| formula | space group | system | method | remark | result | measured |
|---|---|---|---|---|---|---|
| MnFeNi4Ga2 | P4/mmm | +3% uniaxial strain along [001] | HISS | doubtful: it relaxed to a cell whose proportions differ from the given one's by over 8% | density of states within about 0.2 eV of the Fermi energy 0.188 states/eV per atom; spin polarisation near the Fermi level 22.45 %; maximum local spin moment 4.199 μB; ΔE vs. the undeformed cell 4.267 meV atom⁻¹; stress along the uniaxial loading direction (positive for tension) 3.879 GPa | - |
| Mn5Co3B8 | Cm | - | DFT-r2SCAN | - | spin polarisation near the Fermi level -37.97 %; maximum local spin moment 2.402 μB | - |
| Ta7Fe6 | R-3m | - | DFT-PBEsol | - | E_form -0.21 eV/atom | - |
| TaW4Mo4 | I4/mmm | - | DFT-r2SCAN | - | E_form -0.07 eV/atom | - |
| NpMn2Ge2 | I4/mmm | - | DFT (LDA) | not the ground state | E_form 0.01 eV/atom | - |
| TiRu3 | I4/mmm | on the lattice of TiAl3 | DFT-HSE06 | - | calculated bandgap energy 0.00 eV | - |
| AlB2-type MoB2 | - | - | HISS | - | mean atomic volume 8.5 Å³ per atom | volume = 8.36 Å³/atom (diffraction) |
| Ba2Bi2O5 | P21/c | at 4.5 GPa | DFT-PBEsol | - | hole eff. mass (directional harmonic avg.) 1.416 m_0 | - |
| MgLaScO4 | Aem2 | - | MS2 | doubtful: it includes the strain energy of another functional's geometry | E_form -3.28 eV/atom | - |
| WCl6 | R-3 | +2.25% shear strain between [1-100] and [11-20] | N12-SX | - | calculated bandgap energy 2.87 eV | - |
| Mn2STe | I-42d | - | DFT-PBEsol | not the ground state | mean atomic volume 24.9 Å³ per atom | - |
| Ga2Se3 | Pnma | - | rev-vdW-DF2 | - | E_form -0.47 eV/atom | Ga2Se3 (cubic, F-43m): formation enthalpy = -408.8 kJ/mol (298 K) |
| Ba2InSnP | P21/m | - | TPSS | - | calculated bandgap energy 0.00 eV | - |
| CdMnSe2 | Cm | -1.6% biaxial strain in the (001) plane | PBE0 | - | calculated bandgap energy 2.82 eV | - |
| Cu2Ge2PBi3 | C2 | - | DFT-HSE06 | doubtful: it includes the strain energy of another functional's geometry | E_form 0.14 eV/atom | - |
| Ta2VO6 | P42/mnm | -1% biaxial strain in the (100) plane | mBEEF | not the ground state | mean atomic volume 11.5 Å³ per atom | unstrained Ta2VO6 (P42/mnm): volume = 11.05 Å³/atom (diffraction) |
| C26H12F6P2S4 | P-1 | - | PET-MAD-S 1.6+D3(BJ) (machine-learned potential) | - | bulk modulus 11 GPa | - |
| ScYAsSb | R3m | - | MACE-MPA-0 (machine-learned potential) | - | mean atomic volume 25.1 Å³ per atom | - |
| UMn2Ge2 | I4/mmm | +1.2% biaxial strain in the (001) plane | DFT-r2SCAN | doubtful | mean atomic volume 19.0 Å³ per atom | unstrained UMn2Ge2 (I4/mmm): volume = 17.12 Å³/atom (diffraction) |
| GaBPAs | R3m | +2.4% biaxial strain in the (0001) plane, other dimensions held | DFT-HSE06 | - | minimum optical phonon frequency ω_min at the Γ point (imaginary modes negative) 107.3 cm^-1 | - |
| Au2CdGeS3Se | Cm | - | DFT-HSE06 | - | calculated bandgap energy 1.17 eV | - |
| LuPd3Au | P1 | P1 order with 44% unlike pairs | DFT-PBEsol | - | E_form -0.64 eV/atom | - |
| NaLi2MoF6 | R-3 | - | DFT-HSE06 | - | hole eff. mass (directional harmonic avg.) 8.702 m_0; maximum local spin moment 2.621 μB | - |
| Ca2TiBiO6 | R3 | - | MS2 | doubtful: it includes the strain energy of another functional's geometry | E_form -2.60 eV/atom | - |